- Li3GaO3 [R32, rhombohedral]: DFT (PBEsol) calculated VBM–CBM gap 2.11 eV
- InGaAlN3 [P3m1, trigonal], +0.75% biaxial strain parallel to (0001): DFT (PBE) average volume per atom 13.0 Å^3/atom
- ordered ZnSe0.5Te0.5 [P3m1, trigonal], +3% biaxial strain parallel to (0001): PBE+U elastic strain energy 13.47 meV per atom, average in-plane normal stress (+ tensile, − compressive) 2.743 GPa
- rutile GeO2 [P42/mnm]: PBE0 calculated minimum direct energy gap 3.808 eV; vs experiment: band gap 4.68 eV (rutile, 10 K, optical absorption)
- h-scandium nitride [P6_3/mmc, hexagonal], starting prototype: wurtzite: PET-OMAD-S (machine-learned potential) polycrystalline shear modulus in the Voigt-Reuss-Hill approximation 77.09 GPa, VRH-averaged elastic modulus E 199.8 GPa, energy relative to the rock-salt phase 140.6 meV per atom, Poisson's ratio (Hill) 0.296
- Pd4Se [P-42_1c, tetragonal], +1% uniaxial strain parallel to [001]: DFT (PBE) near-Fermi-level density of states (DOS, window half-width ≈ 0.2 eV) 0.492 states/eV per atom, elastic strain energy 0.345 meV per atom, tension-positive uniaxial stress 0.679 GPa
- Hf2N2O [Cc, monoclinic]: r2SCAN meta-GGA (remark: doubtful: two programs disagree under PBEsol) enthalpy of formation -2.51 eV/atom
- Rb2Mn2O3F2 [C2/m]: PBE+U magnetization M 0.89 Bohr magnetons per atom
- TiAgSi2 [P4/nmm, tetragonal]: PET-OMAD-S (machine-learned potential) enthalpy of formation -0.34 eV/atom
- 2H-gallium arsenide, with the lattice vectors of AlAs: PBEsol+D3(BJ) minimum optical phonon frequency ω_min at the Γ point (imaginary modes negative) 52.64 cm^-1
- ordered Ge2.5Si0.5N4 [R-3m, rhombohedral]: PET-OMAD-S+D3(BJ) (machine-learned potential) polycrystalline shear modulus in the Voigt-Reuss-Hill approximation 192.6 GPa, VRH-averaged elastic modulus E 461.9 GPa, C11 554.8 GPa, C12 152.3 GPa, C13 68.73 GPa, C33 616.0 GPa
- TaNbC [P3m1, trigonal], +2% uniaxial strain parallel to [1-100]: DFT-LDA near-Fermi-level density of states (DOS, window half-width ≈ 0.2 eV) 0.308 states/eV per atom, ⟨vF⟩ 3.241 10⁵ m/s